formula, symmetry, case, method, remark, result, expt.
WSn3S8, Imm2, at the lattice parameters of WMo3S8, PBE+D3(BJ), -, theoretical band gap 0.00 eV, -
CSi3O8, P3m1, -, DFT (PBE), -, conduction-band effective mass 0.60 m₀, -
ZnCd3Se2Te2, P3m1, -, SevenNet-0 (machine-learned potential), -, frequency of the lowest Γ-point optical mode (negative values denote imaginary frequencies) 23.80 cm⁻¹, -
C11b WSi2, -, -1.2% axial strain in the [001] direction, DFT (PBE), -, average volume per atom 13.5 Å3/atom, unstrained WSi2 (I4/mmm): volume 13.48 Å³/atom (diffraction)
NbN, Fm-3m, -, WC, -, "near-Fermi-level density of states (DOS, window half-width ≈ 0.2 eV) 0.454 states/eV per atom; Fermi velocity averaged over the Fermi surface 8.686 10⁵ m/s", -
ZrS2, -, "sheet, +0.75% uniaxial strain along a shortest lattice vector", DFT (LDA), without LO-TO splitting, maximum zone-center phonon frequency (no LO-TO splitting) 343 cm⁻¹, -
SiSn, Imm2, -, PBE0, -, theoretical band gap 0.83 eV, -
In3TeSeS, Cm, biaxially strained by +2% in the (100) plane, PBE+D3(BJ), -, direction-averaged hole mass mh (harmonic mean) 0.190 m₀; strain energy per atom 3.336 meV/atom; avg. in-plane stress (+ = tension) 0.829 GPa, -
SnPbO2, P4/nmm, -, rev-vdW-DF2, -, volumetric mass density 7.697 g/cm3; avg. NN distance rNN 2.279 Å; a-axis lattice constant 3.928 Å; lattice constant c 10.01 Å; mean Pb-site bond distance (CN = 4) 2.321 Å, -
CdZnSSe, Pmm2, biaxially strained by +1% in the (010) plane, DFT (PBEsol), -, strain energy per atom 1.391 meV/atom; avg. in-plane stress (+ = tension) 1.047 GPa, -
In2GaAlS6, P-6m2, at 2 GPa, HSE06@PBE, -, theoretical smallest direct gap 1.479 eV, -
IrCu, R-3m, -, revPBE, -, "near-Fermi-level density of states (DOS, window half-width ≈ 0.2 eV) 1.243 states/eV per atom; Fermi velocity averaged over the Fermi surface 3.471 10⁵ m/s", -
SnSi3Ge4, Cm, "Cm ordering, 42% unlike pairs", DFT (PBE), -, volumetric mass density 4.300 g/cm3; avg. NN distance rNN 2.452 Å; a-axis lattice constant 26.68 Å; unit cell dimension b 4.065 Å; lattice constant c 7.056 Å; conventional unit cell angle β 95.16 °, -
cooperite (PtS), -, -, DFT (PBEsol), -, average volume per atom 18.4 Å3/atom, volume 18.36 Å³/atom (diffraction)
B4N3P, R-3m, "+4.5% shear, axes [1-100] and [11-20]", HSE06@PBE, -, theoretical smallest direct gap 3.820 eV, -
KNaNiF4, Fmm2, biaxially strained by -1% in the (001) plane, DFT (r2SCAN), -, average volume per atom 13.6 Å3/atom, -
Sn3Sb4, P63/m, at 1.5 GPa, r²SCAN+rVV10, doubtful: the cell's symmetry or starting geometry may have kept it from a lower structure, average volume per atom 28.0 Å3/atom, -
wurtzite CdS, -, biaxially strained by -1.6% in the (0001) plane, PET-MAD-S 1.6+D3(BJ) (machine-learned potential), -, average volume per atom 24.6 Å3/atom, unstrained CdS (P63mc): volume 25.12 Å³/atom (diffraction)
alpha-Ga2O3, R-3c, -1% uniaxial strain along [0001], DFT (r2SCAN), -, average lateral strain 0.232 %, -
Hg2CuTi-type Mn2CoGe, -, "uniaxial [001] strain of +1%, laterally clamped", DFT (LDA), -, total magnetic moment per atom 0.75 Bohr magnetons per atom, "unstrained Mn2CoGe (F-43m): saturation moment per atom 0.7475 μB (polycrystal, 5 K, SQUID)"
ScNbNi2, Pm, +1.2% axial strain in the [100] direction, DFT (PBEsol), -, theoretical band gap 0.00 eV, -
Bi2AlN3, P-3m1, at 3 GPa, DFT (PBEsol), -, average volume per atom 13.8 Å3/atom, -
HfZr2Ni3, Amm2, +1.2% axial strain in the [100] direction, DFT (PBEsol), -, theoretical band gap 0.00 eV, -
tetragonal SrRuO3, I4/mcm, -, DFT (PBEsol), doubtful: it includes the strain energy of another functional's geometry, formation energy per atom -1.86 eV/atom, -
Ba2SbTaO6, Fm-3m, under 2.5 GPa pressure, DFT (LDA), -, a-axis lattice constant 8.360 Å; volumetric mass density 7.655 g/cm3; avg. NN distance rNN 2.186 Å; shortest center-to-vertex distance in the Ta coordination polyhedron 1.961 Å; first-shell Ta bond distance (max.) 1.961 Å; (V − V0)/V0 -1.564 %, -
EuPt2C2, Fddd, -, PBE+U, -, a-axis lattice constant 5.446 Å; unit cell dimension b 10.12 Å; lattice constant c 10.98 Å, -
WTiMo2Te8, Cm, -, rev-vdW-DF2, -, shortest center-to-vertex distance in the W coordination polyhedron 2.741 Å; first-shell W bond distance (max.) 2.743 Å, -
Eu2AgCuP2, P-6m2, -, DFT (PBEsol), -, formation energy per atom -0.88 eV/atom, -
HfSiC2, P3m1, -, PET-OMat-S (machine-learned potential), -, frequency of the lowest Γ-point optical mode (negative values denote imaginary frequencies) 25.40 cm⁻¹, -
weberite-type Y3TaO7, C222_1, -1% axial strain in the [010] direction, HSE06@PBE, -, theoretical smallest direct gap 5.748 eV, -
h-BN, P63/mmc, at 0.5 GPa, rev-vdW-DF2, -, conduction-band effective mass 0.50 m₀, -
In3Ga2AlP6, P3m1, -, DFT (PBEsol), -, volumetric mass density 4.244 g/cm3; avg. NN distance rNN 2.425 Å; a-axis lattice constant 3.989 Å; lattice constant c 19.78 Å; mean P-site bond distance (CN = 4) 2.454 Å, -